LaLuCu₂O₂Se₂ [P4mm], -2% (100) biaxial strain; r2SCANh; calculated min. direct gap: 2.148 eV
NaCl-type BaTe, +0.75% (001) biaxial strain; HSE06; calculated min. direct gap: 2.774 eV
3R-MoSe₂ [R3m], +1.5% strain applied along the [11̄00] axis; optB86b-vdW; calculated min. direct gap: 1.424 eV [lab value: unstrained MoSe2 (P63/mmc): smallest direct gap 1.42 eV (bulk)]
BeCdO₂ [I4̄2d], +2% strain applied along the [100] axis; LDA; calculated min. direct gap: 1.415 eV
LiVF₆ [Fm3̄m]; r²SCAN; calculated min. direct gap: 3.420 eV
AuAsO₄ [C2/c], in the unit cell of AuPO₄; MS2; calculated min. direct gap: 2.579 eV
RhAlBr6 [C2], on the lattice of RhAlCl6; rVV10; calculated min. direct gap: 1.296 eV
2H-WTe2 [P63/mmc], +1.6% uniaxial strain along [0001]; LDA; calculated min. direct gap: 1.122 eV
ordered In₀.₂₅Al₀.₇₅As₀.₂₅Sb₀.₇₅ [R3m], in the unit cell of InAl₃PSb₃; mBEEF; calculated min. direct gap: 1.207 eV
AlN [F-43m], at 6 GPa; PBEsol; calculated min. direct gap: 4.324 eV [lab value: AlN (F-43m): smallest direct gap 5.93 eV (film, spectroscopic ellipsometry)]
ordered LiSe₀.₇₅S₀.₂₅ [P3m1], under +3.6% shear between [0001] and [112̄0]; GLLB-SC; calculated min. direct gap: 1.216 eV
PtN₂ [Pa3̄], -0.75% strain applied along the [001] axis; sX-LDA; calculated min. direct gap: 2.081 eV
Sr2InO3Cl [P4/nmm], on the lattice of Ba2InO3Cl; r2SCAN+D3(BJ); calculated min. direct gap: 3.234 eV
ordered AlAs₀.₈Sb₀.₂ [I4̄]; WC; calculated min. direct gap: 1.642 eV
Zn₄TaPN₆ [Cm]; DD-r2SCANH; calculated min. direct gap: 4.393 eV
RbK5P2 [P3m1], +0.75% biaxial strain in the (0001) plane; HSE06; calculated min. direct gap: 0.822 eV; energy relative to the unstrained structure: 0.471 meV per atom; mean in-plane stress σ∥ (positive = tensile): 0.274 GPa
RbKCaSnO4 [P2/m], +3% biaxial strain in the (001) plane; PBEsol+D3; calculated min. direct gap: 1.942 eV
YTeBr [Pmmn]; HSE06+D3; calculated min. direct gap: 2.189 eV
ordered Zn₀.₇₅Cd₀.₂₅S [P4̄3m]; HSE06; calculated min. direct gap: 2.959 eV [lab value: Zn0.75Cd0.25S (alloy, P63mc): band gap 3.2 eV (film, optical absorption)]
BaTiN₂ [I4̄2d], under 10 GPa; DD-r2SCANH; calculated min. direct gap: 3.098 eV
Pb₄ZnS₅ [I4]; DD-PBE0; calculated min. direct gap: 1.726 eV
CsRb2KF4 [Imm2]; PBE0; calculated min. direct gap: 7.477 eV
K₂AgSb [Cmcm], -1.5% strain applied along the [100] axis; B3PW91; calculated min. direct gap: 2.383 eV; energy relative to the unstrained structure: 0.935 meV per atom; uniaxial stress σ (positive in tension): -0.553 GPa
LiO [P6̄2m], +1% strain applied along the [11̄00] axis; optB88-vdW; calculated min. direct gap: 2.497 eV [lab value: unstrained LiO (P63/mmc): optical gap 3.0 eV (powder, 295 K, UV/Vis diffuse reflectance)]